First-principles data

PET-OMat-S (machine-learned potential) run on Rh₂CoAgAl₄ in R3̄m finished: mean atomic volume = 13.8 Å³/atom
PET-OMAD-S (machine-learned potential) run on ordered Y₃Sc₀.₅Ga₀.₅N₄ in P2/m finished: mean atomic volume = 13.3 Å³/atom
PET-OMAD-S+D3(BJ) (machine-learned potential) run on PbCd2ZnSe4 in P1 finished: mean atomic volume = 25.4 Å³/atom
MACE-MPA-0 (machine-learned potential) run on BiSbO2Se in Cmmm, -1.5% biaxial strain in the (001) plane finished: mean atomic volume = 17.9 Å³/atom
DFT (PBEsol) run on Rb₂ZnGeSe₄ in P4/nbm finished: mean atomic volume = 27.5 Å³/atom
PET-OMat-S (machine-learned potential) run on Ti₂PdAg in Fm3̄m finished: mean atomic volume = 16.8 Å³/atom
HSE06 hybrid DFT run on Cu₃Ag in Pmmn finished: mean atomic volume = 13.5 Å³/atom
EAM (force field) run on CsCl-type TiAu finished: mean atomic volume = 18.1 Å³/atom; vs experimental value: volume 17.23 Å³/atom (diffraction)
PET-OMat-S (machine-learned potential) run on Ba₂MnMoO₆ in Fm3̄m, P = 10 GPa finished: mean atomic volume = 13.2 Å³/atom; vs experimental value: Ba2MnMoO6 (Fm-3m) at ambient pressure: volume 13.62 Å³/atom (diffraction)
PET-OMat-S (machine-learned potential) run on Rb2SnH5F in I4mm, +1.5% uniaxial strain along [100] finished: mean atomic volume = 18.6 Å³/atom
vdW-DF-cx run on barium cuprate in Cmmm, +1.6% axial strain in the [010] direction finished: mean atomic volume = 15.1 Å³/atom
rev-vdW-DF2 run on TaSnSe₂ in P6₃/mmc finished: mean atomic volume = 24.2 Å³/atom
DFT (PBEsol) run on hexagonal Ga2S3 in P61 finished: mean atomic volume = 21.6 Å³/atom; vs experimental value: Ga2S3 (Cc): volume 21.34 Å³/atom (294 K, diffraction)
HSE06 hybrid DFT run on Ba5ZnCd5 in Amm2, -1% biaxial strain in the (001) plane finished: mean atomic volume = 36.3 Å³/atom
DFT (PBEsol) run on Ba₄NiAgO₈ in Cmmm finished: mean atomic volume = 14.9 Å³/atom
r2SCAN meta-GGA run on Ti7Pb4 in R-3m finished: mean atomic volume = 19.8 Å³/atom
HSE06+D3 run on nitrogen in Cmcm, P = 4.5 GPa finished: mean atomic volume = 14.6 Å³/atom
vdW-DF3-opt2 run on RbLiHgSe₂ in I4̄m2 finished: mean atomic volume = 26.6 Å³/atom
HSE06 hybrid DFT run on Li2PbGeSe4 in I-42m finished: mean atomic volume = 23.8 Å³/atom
SevenNet-l3i5+D3(BJ) (machine-learned potential) run on Y2ScInO6 in R-3 finished: mean atomic volume = 13.6 Å³/atom
DFT (PBEsol) run on Sr₂Rh₄CuSb₃ in P4̄m2 finished: mean atomic volume = 20.5 Å³/atom
HSE06 hybrid DFT run on CuCdGaS3 in Cm finished: mean atomic volume = 21.0 Å³/atom
r2SCAN meta-GGA run on LaAuGa6 in P4/mmm finished: mean atomic volume = 19.7 Å³/atom
PET-OMAD-S (machine-learned potential) run on ScPd2Ga4 in R-3m, +2% uniaxial strain along [11-20] finished: mean atomic volume = 16.5 Å³/atom